First-principles data

formula & space group & case & method & remark & result & observed \\
\hline
tetragonal BaFe$_2$P$_2$ & I4/mmm & - & DFT-PBE & - & DOS within ~0.2 eV of E$_F$ 0.512 states/eV per atom & - \\
ZrHfN2 & P4/mmm & - & revPBE & - & DOS within ~0.2 eV of E$_F$ 0.301 states/eV per atom; average v$_F$ 10.38 10⁵ m/s & - \\
rhombohedral ordered Ge$_{1.5}$Si$_{1.5}$N$_4$ & R$\bar{3}$m & +0.5% (0001) biaxial strain & DFT-PBE & - & unit cell dimension a 5.719 Å; unit cell dimension c 14.00 Å; mass per unit volume 5.202 g cm⁻³; average distance from each atom to its closest neighbor 1.913 Å; minimum distance from Ge to its nearest neighbors 1.902 Å; longest Ge–X distance (X = first-shell neighbor) 1.985 Å & - \\
orthorhombic SrRuPt & Imma & - & DFT-PBEsol & - & mass per unit volume 11.23 g cm⁻³; average distance from each atom to its closest neighbor 2.779 Å; unit cell dimension a 5.044 Å; lattice parameter b 5.558 Å; unit cell dimension c 8.100 Å; ⟨d$_{NN}$⟩ (Ru site, 6-fold coordination) 2.681 Å & - \\
monoclinic Na$_6$SnWO$_8$ & P2 & - & AM05 & doubtful & hole eff. mass (directional harmonic avg.) 2.697 m₀ & - \\
HfTi4N5 & R-3m & +1% biaxial strain in the (0001) plane & GFN1-xTB (tight binding) & - & total energy per atom referenced to zero strain 2.933 meV atom⁻¹; average in-plane stress (tensile positive) 3.906 GPa & - \\
cubic Ba$_2$RuTaO$_6$ & Fm$\bar{3}$m & +3% uniaxial strain parallel to [001] & DFT-r2SCAN & - & net spin moment 0.10 μB per atom & - \\
cubic perovskite BaZrO$_3$ & - & -1% (110) biaxial strain & AM05 & - & computed bandgap 3.10 eV & unstrained BaZrO3 (cubic perovskite, Pm-3m): band gap 5.3 eV \\
orthorhombic Sn & Cmcm & - & DFT-r2SCAN & - & computed bandgap 0.16 eV & Sn (α, Fd-3m): band gap 0.0 eV (0 K) \\
tetragonal LiAg$_2$Al & P4/mmm & +1% (001) biaxial strain & MACE-MPA-0 (machine-learned potential) & without LO-TO splitting & highest Γ-point phonon frequency 328 cm^-1 & - \\
rhombohedral FePtNi$_2$ & R$\bar{3}$m & - & DFT-PBEsol & - & DOS within ~0.2 eV of E$_F$ 1.048 states/eV per atom; average v$_F$ 3.248 10⁵ m/s; spin polarization around the Fermi energy -63.31 %; largest local magnetic moment (spin contribution) 2.666 μ_B & - \\
tetragonal CoAl$_3$ & P4/mmm & - & DFT-r2SCAN & - & mean atomic volume 13.8 A^3/atom & - \\
TaWN2 & Cm & +0.8% biaxial strain in the (001) plane & DFT-PBEsol & - & mean atomic volume 12.1 A^3/atom & - \\
tetragonal Sr$_2$TaSnO$_6$ & P4/mmm & - & AM05 & - & DOS within ~0.2 eV of E$_F$ 0.072 states/eV per atom & - \\
YInN2 & Imm2 & - & DFT-r2SCAN & doubtful: it includes the strain energy of another functional's geometry & energy relative to the P4/nmm ordering 23.98 meV atom⁻¹ & - \\
monoclinic PtNi$_3$SiGe$_3$ & Pm & -0.8% (001) biaxial strain & PET-OMat-S (machine-learned potential) & - & mean atomic volume 14.0 A^3/atom & - \\
orthorhombic KNbO$_3$ & Amm2 & - & HSE06@PBE & - & computed bandgap 3.81 eV & - \\
cubic PtLi & Pm$\bar{3}$m & - & optB86b-vdW & without LO-TO splitting & highest Γ-point phonon frequency 441 cm^-1 & - \\
AuIn2 & Fm-3m & - & DFT-PBEsol & - & mean atomic volume 23.3 A^3/atom & volume 22.91 Å³/atom (diffraction) \\
Ga3P2Sb & P3m1 & - & r²SCAN+D3(BJ) & - & mean atomic volume 22.6 A^3/atom & - \\
monoclinic CdNiSi$_2$O$_6$ & C2/c & - & DFT-r2SCAN & doubtful & hole eff. mass (directional harmonic avg.) 7.098 m₀ & - \\
MoHfCN & I-4m2 & - & SevenNet-0 (machine-learned potential) & - & Hill shear modulus 89.88 GPa; VRH-averaged elastic modulus E 241.7 GPa; C11 481.0 GPa; C12 186.5 GPa; C13 129.5 GPa; C33 484.4 GPa & - \\
trigonal ordered WS$_{1.75}$Te$_{0.25}$ & P3m1 & +3% uniaxial strain parallel to [11$\bar{2}$0] & PBE+D3(BJ) & - & total energy per atom referenced to zero strain 10.55 meV atom⁻¹; stress along the uniaxial loading direction (positive for tension) 6.080 GPa & - \\
monoclinic MgPdTe$_4$ & P2$_1$/c & +1% (010) biaxial strain & DFT-PBEsol & - & unit cell dimension a 6.785 Å; lattice parameter b 6.758 Å; unit cell dimension c 6.969 Å; mass per unit volume 6.664 g cm⁻³; average distance from each atom to its closest neighbor 2.736 Å; minimum distance from Te to its nearest neighbors 2.680 Å & - \\